r²SCAN+rVV10 run on ZrNbSe4 (P2/m), -3% uniaxial strain along [001] finished: d_max from Zr to its first coordination shell = 2.671 Å, mean lateral strain ε_lat = 0.612 %
HSE06 run on nickel metaborate (C2/c), 90-degree spiral spin configuration finished: largest local magnetic moment (spin contribution) = 1.738 μ_B, total energy relative to the ferromagnetically initialised calculation = 0.232 meV per Ni atom
N12 run on Zr3TiSe8 (Immm) (remark: doubtful: it includes the strain energy of another functional's geometry) finished: relative energy vs. Cmmm ordering = 1.366 meV atom⁻¹
rev-vdW-DF2 run on molybdenum(VI) oxide-II, uniaxially strained by -1.5% along [100] finished: cell volume per atom = 12.7 Å³/atom; vs measured: unstrained MoO3 (Pnma): volume 12.68 Å³/atom (293 K, diffraction)
PBEsol run on Mo3Ru4Zn (R-3m) finished: D(E) averaged from about 0.2 eV below to about 0.2 eV above EF = 1.072 states/eV per atom
EAM (force field) run on FePd2Co2Pt4 (Cm) (remark: without LO-TO splitting) finished: highest Γ-point phonon frequency = 226 cm^-1
HSE06 run on VTaSiC3 (P3m1), uniaxially strained by -1% along [1-100] finished: D(E) averaged from about 0.2 eV below to about 0.2 eV above EF = 0.320 states/eV per atom
PET-OMAD-S (machine-learned potential) run on epsilon-Ti2N (P42/mnm), -1.2% biaxial strain in the (100) plane finished: strain energy = -2.740 meV atom⁻¹, mean in-plane stress σ∥ (positive = tensile) = -2.931 GPa
HSE06+D3 run on C2H6N4Se2 (P21/c), under an applied pressure of 4.5 GPa finished: d_max from H to its first coordination shell = 1.034 Å, ΔV/V0 = -16.24 %
r2SCAN run on Hg3Be2S5 (R3m), -2% uniaxial strain along [0001] finished: lattice constant a = 3.867 Å, unit-cell edge length c = 48.54 Å, ρ_calc = 6.183 g/cc, mean NN distance = 2.271 Å, d_min(Be–first shell) = 2.023 Å, d_max from Be to its first coordination shell = 2.313 Å
HSE06 run on WCo4NiSi9 (R3m) (remark: doubtful: it includes the strain energy of another functional's geometry) finished: enthalpy of formation = -0.26 eV/atom
rVV10 run on C2H3AuClN (P21/m), under an applied pressure of 2 GPa finished: cell volume per atom = 12.5 Å³/atom